zinc-blende aluminum nitride was studied in DFT-PBE (remark: without LO-TO splitting), where its highest-frequency Γ mode without LO–TO splitting equals 643 cm^-1. Experiment gives AlN (F-43m) a highest zone-centre phonon of 646 cm⁻¹ (film, infrared spectroscopic ellipsometry). Within MACE-MPA-0 (machine-learned potential), MgCdAl4O8 (F-43m) (remark: without LO-TO splitting) is found to have a highest-frequency Γ mode without LO–TO splitting of 791 cm^-1. rhombohedral ordered AlP₀.₅Sb₀.₅ (#160) (-1.5% equibiaxial strain in (101̄0), other strain components zero) was studied in PET-OMAD-S (machine-learned potential) (remark: without LO-TO splitting), where its highest-frequency Γ mode without LO–TO splitting equals 427 cm^-1. Within DFT-PBEsol, orthorhombic CaIPSr (#25) (1.5 GPa) (remark: without LO-TO splitting) is found to have a highest-frequency Γ mode without LO–TO splitting of 318 cm^-1. Within MACE-MPA-0 (machine-learned potential), LiAgGeO3 (Pmm2) (remark: without LO-TO splitting) is found to have a highest-frequency Γ mode without LO–TO splitting of 805 cm^-1. Within Stillinger-Weber (force field), zinc-blende ZnSe (F-43m) (+3% biaxial strain in the (001) plane) (remark: without LO-TO splitting) is found to have a highest-frequency Γ mode without LO–TO splitting of 333 cm^-1. As measured, unstrained ZnSe (zinc blende, F-43m) has a highest zone-centre phonon of 205 cm⁻¹ (powder, 300 K, Raman scattering). LiBeAs (P63/mmc) was studied in PET-MAD-S 1.6 (machine-learned potential) (remark: without LO-TO splitting), where its highest-frequency Γ mode without LO–TO splitting equals 617 cm^-1. Within GFN1-xTB (tight binding), CuPt-ordered In₀.₅Ga₀.₅P (4.5 GPa) (remark: without LO-TO splitting) is found to have a highest-frequency Γ mode without LO–TO splitting of 378 cm^-1. As measured, In0.5Ga0.5P (alloy, F-43m) at ambient pressure has a highest zone-centre phonon of 372 cm⁻¹ (infrared transmission). A free-standing 2D crystal of ZrS₂ (zirconium disulfide) (uniaxial ε = -0.75% along the shortest lattice translation) was studied in DFT (LDA) (remark: without LO-TO splitting), where its highest-frequency Γ mode without LO–TO splitting equals 348 cm^-1. Heusler MnRu₂Si (#225) was studied in DFT-PBEsol (remark: without LO-TO splitting), where its highest-frequency Γ mode without LO–TO splitting equals 308 cm^-1. Within DFT-PBEsol, trigonal PdTe₂ (palladium ditelluride) (#164) (remark: without LO-TO splitting) is found to have a highest-frequency Γ mode without LO–TO splitting of 185 cm^-1. orthorhombic ordered Ta₀.₂₅Nb₀.₇₅N (#25) was studied in PET-MAD-S 1.6 (machine-learned potential) (remark: without LO-TO splitting), where its highest-frequency Γ mode without LO–TO splitting equals 667 cm^-1.